First-principles data

Task: estimate the r2SCAN meta-GGA result for the (001) surface of CoCu (P2/m) (18.2 Å film).
Answer: calculated band gap 0.00 eV

Q: What does MACE-MPA-0 (machine-learned potential) give for Cd2Mg3O6Zn (No. 6)?
A: The formation energy from the elements is -1.99 eV/atom.

Q: What does GGA-PBE give for defect chalcopyrite CdGa2Se4 (I-4)?
A: The shear modulus (VRH average) is 18.62 GPa, the polycrystalline Young's modulus (Hill) is 46.71 GPa, the elastic stiffness constant C11 is 47.33 GPa, the elastic stiffness constant C12 is 20.21 GPa, the elastic stiffness constant C13 is 25.81 GPa and the elastic stiffness constant C33 is 47.75 GPa.

Q: What does GGA-PBEsol give for Ag2S (Cmcm)?
A: The unit cell dimension a is 4.646 Å, the b is 6.950 Å, the lattice parameter c is 7.205 Å, the calculated density is 7.075 g/cm3, the average distance from each atom to its closest neighbor is 2.417 Å and the shortest interatomic contact is 2.390 Å.
As measured, Ag2S (acanthite, P21/c) has a density of 7.2 g/cm³.

Task: estimate the SevenNet-l3i5 (machine-learned potential) result for the (001) facet of C49 Si2Ti (No. 63) (7.2 Å film).
Answer: surface energy per unit area 1.82 J m-2

Task: estimate the DFT-LDA result for ScGaAlInO6 (R3).
Answer: elastic stiffness constant C44 92.57 GPa, frequency of the highest optical mode at Γ in the computed cell 684.4 cm-1, energy relative to the composition-weighted average of ScGaAl2O6 and ScGaIn2O6 in their R3 forms 27.77 meV per atom, Poisson's ratio from the Hill-averaged bulk and shear moduli 0.304, isotropic aggregate V_P 7.745 km/s and transverse elastic wave velocity in the polycrystal 4.108 km/s

Q: What does GGA-PBE give for a neutral Ga vacancy (next to 1 Ga, 1 S and 2 Se) in a sheet of Ga2SSe (36-atom cell)?
A: The calculated largest energy gap near the Fermi level is 1.250 eV and the calculated gap between the highest occupied and lowest unoccupied levels is 0.000 eV.

Q: What does HSE06@PBE give for the (001) facet of B1 ClRb (13.1 Å film)?
A: The calculated band gap is 6.08 eV.
Experimentally, bulk ClRb (Fm-3m) has a band gap of 8.3 eV.

Task: estimate the GGA-PBE result for a Pb-for-Ti substitution in a sheet of Cl3Ti (12.5% Pb).
Answer: work function φ 5.38 eV

Task: estimate the r2SCAN+D4 result for an isolated sheet of 4H-GaSe (1 layer).
Answer: calculated band gap 2.52 eV
When GaSe (P63mc) is measured, the band gap is 3.5 eV (film, 1 layer, 77 K, scanning tunnelling spectroscopy).

Task: estimate the GGA-PBEsol result for As2CaGaLi (No. 156).
Answer: average volume per atom 21.0 Å^3/atom

Task: estimate the PBE+D2 result for the (110) facet of rock-salt CrN (No. 225) (4.3 Å film) (remark: not the ground state; doubtful: it includes the strain energy of another functional's geometry).
Answer: surface energy per unit area 2.53 J m-2

Task: estimate the PBE0 result for In5AlN6 (P3m1).
Answer: calculated largest energy gap near the Fermi level 1.772 eV and calculated gap between the highest occupied and lowest unoccupied levels 1.772 eV

Task: estimate the GGA-PBEsol result for the (100) facet of Au4IN (No. 119) (3.6 Å film).
Answer: CBM depth below vacuum 4.38 eV

Task: estimate the GGA-PBEsol result for a neutral Ga-on-In antisite (site 1 of 2) in InGaAl2N4 (Cm) (32-atom cell).
Answer: mean outward displacement of first-shell atoms from the defect site -0.149 Å and displacement d_max of the most displaced host atom 0.160 Å

Q: What does vdW-DF-cx give for ZrWO4 (Pc) (remark: doubtful: it includes the strain energy of another functional's geometry)?
A: The formation energy from the elements is -2.72 eV/atom.